Computed values

SnSiO4 in P21, No. 4
functional: rigid-ion Morse (force field)
remark: doubtful: it relaxed to a cell whose proportions differ from the given one's by over 8%
average volume per atom: 14.5 A^3/atom

TiMoN2 in P4/mmm, No. 123
functional: revTPSS
average volume per atom: 9.8 A^3/atom

TiPdTe4 in P-3m1, No. 164
functional: rev-vdW-DF2
average volume per atom: 26.2 A^3/atom

WMoS4 in R3m, No. 160, (0001)-plane biaxial strain: +2.4%
functional: MACE-MPA-0+D3(BJ) (machine-learned potential)
average volume per atom: 18.3 A^3/atom

Co2Pd in P-3m1, No. 164, +1.5% strain applied along the [0001] axis
functional: PBE
average volume per atom: 12.7 A^3/atom

Y2TaNbO8 in Pnc2, No. 30
functional: PBEsol
average volume per atom: 12.6 A^3/atom

InGaN2 in P3m1
functional: PBE
average volume per atom: 14.0 A^3/atom

zinc-blende NbN
functional: PBE
average volume per atom: 13.4 A^3/atom
experiment: NbN (Fm-3m): volume 10.47 Å³/atom (diffraction)

Hf4CN2 in I-4m2, No. 119, -0.75% strain applied along the [110] axis
functional: r²SCAN
average volume per atom: 13.5 A^3/atom

Ge2SeTe in P4/mmm, No. 123
functional: r²SCAN
average volume per atom: 24.5 A^3/atom

galena (PbS) in Fm-3m
functional: RPBE
average volume per atom: 28.2 A^3/atom
experiment: volume 26.06 Å³/atom (250 K, diffraction)

InBSb2 in P3m1, No. 156, at p = 1.5 GPa
functional: PBE
average volume per atom: 25.7 A^3/atom